Simulation summary

Formula & Symmetry & System & Functional & Remark & Result & lab value \\
\hline
wüstite (FeO) & - & +1.5% uniaxial strain along [111] & DFT (PBEsol) & - & density of states within about 0.2 eV of the Fermi energy 0.647 states/eV per atom; average v$_{F}$ 3.015 10⁵ m/s; spin polarization near E$_{F}$ -93.29 %; largest local spin magnetic moment μ$_{spin}$ 3.604 Bohr magnetons; E$_{strain}$ 0.686 meV per atom; σ$_{uniaxial}$ (tensile > 0) 1.538 GPa & FeO (Fm-3m): ordered moment 4.03 μB (for Fe, for the composition Fe₀.₉₉O, at 8 K, by neutron diffraction, on a powder) \\
CsCl-type PdIn & - & - & DFT (PBE) & without LO-TO splitting & highest optical phonon frequency at Γ 132 cm-1 & - \\
Sn$_{3}$ZnO$_{4}$ & #8 & - & rev-vdW-DF2 & - & mean atomic volume 17 A^3/atom & - \\
Fe$_{3}$CoNi$_{8}$ & #47 & - & DFT (PBEsol) & - & maximum first-shell bond length around iron 2.480 Å & - \\
PbSi$_{5}$C$_{6}$ & #156 & -1.6% biaxial strain in the (10-10) plane & GFN1-xTB (tight binding) & - & mean atomic volume 12 A^3/atom & - \\
LiPO$_{2}$ & #166 & - & DFT (PBE) & - & heat of formation -1.1 eV/atom & - \\
ordered Ta$_{0.5}$Nb$_{0.5}$N & #38 & - & DFT (PBEsol) & - & mean atomic volume 11 A^3/atom & - \\
HfZrCN & #156 & -2.4% uniaxial strain along [1-100] & r2SCAN meta-GGA & - & ⟨ε$_{⊥}$⟩ 0.543 % & - \\
InGaS3 & R-3 & - & DFT (PBE) & - & heat of formation -0.5 eV/atom & - \\
Hf$_{3}$WO$_{8}$ & #115 & - & DFT (PBEsol) & - & mean atomic volume 11 A^3/atom & - \\
CoPdSi$_{2}$ & #4 & +2% biaxial strain in the (001) plane & SevenNet-0 (machine-learned potential) & - & E$_{strain}$ 5.319 meV per atom; mean in-plane stress (negative in compression) 3.395 GPa & - \\
Ga2AlBN4 & P3m1 & at 4 GPa & DFT (PBEsol) & - & mean atomic volume 10 A^3/atom & - \\